Calculated properties

Cs2KScI6 (Fm-3m) / DFT-r2SCAN (remark: doubtful) / CBM effective mass 1.97 m_0
trigonal Hf₂S₆Zr (P-3m1, No. 164), applied [11-20]–[1-100] shear of +4.5% / optB88-vdW / CBM effective mass 0.56 m_0
pyrochlore Y2Hf2O7 (Fd-3m), +1% uniaxial strain along [001] / SevenNet-0 (machine-learned potential) / elastic strain energy 1.038 meV atom⁻¹ / uniaxial normal stress (compression negative) 2.523 GPa
In3As2Sb (P3m1) / DFT-r2SCAN / E_f -0.32 eV atom⁻¹
CSi7 (Pm) / DFT (LDA) (remark: doubtful: it includes the strain energy of another functional's geometry) / E_f 0.17 eV atom⁻¹
monoclinic FeMn₃P₄ (Pm, No. 6), under biaxial strain of -0.75% in the (010) plane / DFT-PBE / theoretical bandgap 0.00 eV
tetragonal ordered AlP₀.₅Sb₀.₅ (P-4m2, No. 115), +1.2% axial strain in the [100] direction / PET-OMat-S (machine-learned potential) / elastic strain energy 1.162 meV atom⁻¹ / uniaxial normal stress (compression negative) 1.165 GPa
rhombohedral C₄NbZr₃ (R-3m, No. 166), under biaxial strain of +2% in the (0001) plane / DFT-PBEsol / electronic density of states near the Fermi level (within about 0.2 eV) 0.279 states/eV per atom / elastic strain energy 15.40 meV atom⁻¹ / average of the two in-plane principal stresses (tension taken as positive) 9.946 GPa
Th2BiO2I (P4mm) / DFT-r2SCAN (remark: doubtful: it relaxed to a cell whose proportions differ from the given one's by over 8%) / lowest optical phonon frequency at Γ (imaginary shown as negative) 53.13 cm⁻¹
trigonal ordered ReS₀.₅Te₁.₅ (P-3m1, No. 164) / rev-vdW-DF2 / electronic density of states near the Fermi level (within about 0.4 eV) 0.845 states/eV per atom
AlCl₃, 2D sheet, biaxial strain ε∥ = +1% / DFT-PBEsol / VBM depth below vacuum 7.93 eV
rock-salt ILi, at a pressure of 1 GPa / PET-OMat-S (machine-learned potential) / atomic volume 26.0 Å^3/atom [experiment: ILi (Fm-3m) at ambient pressure: volume = 27.00 Å³/atom (diffraction)]
Al8P7As (R3m) / DFT (LDA) / E_f -0.62 eV atom⁻¹
tetragonal ClH (I4mm, No. 107), at a pressure of 4 GPa / DFT (LDA) / theoretical minimum direct band gap 4.885 eV
Sr2HfZrO6 (I4/m), -0.5% biaxial strain in the (001) plane / DFT-PBE / atomic volume 14.0 Å^3/atom
monoclinic ordered Hf₁.₅Zr₁.₅O (C2, No. 5) / DFT-PBE (remark: doubtful: it includes the strain energy of another functional's geometry) / E_f -1.36 eV atom⁻¹
monoclinic ordered Ba₁.₅Sr₀.₅OBr₂ (Cm, No. 8) / HSE06@PBE / theoretical bandgap 4.68 eV
Fe3CoPdNi (Amm2), +1.5% uniaxial strain along [001], other dimensions held / DFT-PBEsol / magnetic moment 1.74 μ_B/atom
monoclinic HfO₄V (Pc, No. 7), (001) in-plane biaxial strain of -3%, no out-of-plane cell relaxation / DFT-r2SCAN / average nearest-neighbor distance 1.864 Å / minimum first-shell distance around O 1.782 Å / maximum distance from O to its first-shell neighbors 2.201 Å
monoclinic ordered Sn₀.₂₅Si₀.₇₅O₂ (C2, No. 5), -0.5% axial strain in the [001] direction / DFT (LDA) / theoretical bandgap 3.48 eV
trigonal AlBGaN₃ (P3m1, No. 156) / DFT-PBEsol / CBM effective mass 0.36 m_0
3R-WS2 (R3m) / MS2 / CBM effective mass 0.53 m_0
cubic MgNb₃ (Fm-3m, No. 225) / DFT-PBEsol / E_f 0.30 eV atom⁻¹
α-Zr / DFT-r2SCAN (remark: doubtful: it includes the strain energy of another functional's geometry) / structural energy difference ΔE relative to the bcc phase -129.6 meV atom⁻¹
trigonal GeMoO₆Sr (P312, No. 149) / DFT-PBE / atomic volume 13.8 Å^3/atom
trigonal ordered Cd₀.₅Zn₀.₅Te (P3m1, No. 156), under biaxial strain of -0.8% in the (0001) plane / MACE-MPA-0+D3(BJ) (machine-learned potential) / elastic strain energy 1.063 meV atom⁻¹ / average of the two in-plane principal stresses (tension taken as positive) -0.686 GPa
trigonal O₆ScTi₂Y (P-3m1, No. 164) / MACE-MPA-0 (machine-learned potential) / atomic volume 12.3 Å^3/atom
hexagonal HfMo₂N₃ (P-6m2, No. 187), under biaxial strain of +3% in the (10-10) plane / DFT-PBE / c lattice constant 17.68 Å / density 10.24 g/cm³ / average nearest-neighbor distance 2.229 Å / minimum first-shell distance around Mo 2.210 Å / maximum distance from Mo to its first-shell neighbors 2.254 Å / perpendicular strain ε⊥ along the (10-10) normal -1.849 %
orthorhombic O₅Ta₂ (Pbam, No. 55) / SevenNet-0 (machine-learned potential) / total energy with respect to the Pmmn structure 66.46 meV atom⁻¹
monoclinic Ge₂N₄Si (Cc, No. 9), under biaxial strain of -1.5% in the (010) plane / DFT-PBEsol / CBM effective mass 0.31 m_0
orthorhombic Ge₂NiPd (Pmn2₁, No. 31), (001) in-plane biaxial strain of -4.5%, no out-of-plane cell relaxation / DFT (LDA) / electronic density of states near the Fermi level (within about 0.2 eV) 0.256 states/eV per atom / elastic strain energy 74.80 meV atom⁻¹ / average of the two in-plane principal stresses (tension taken as positive) -21.16 GPa
monoclinic HgPb₄S₄Se (Cm, No. 8) / DFT-PBEsol / density 7.868 g/cm³ / average nearest-neighbor distance 2.685 Å / unit cell dimension a 14.10 Å / lattice constant b 4.232 Å / c lattice constant 10.41 Å / ∠(a, c) of the conventional cell 122.8 degrees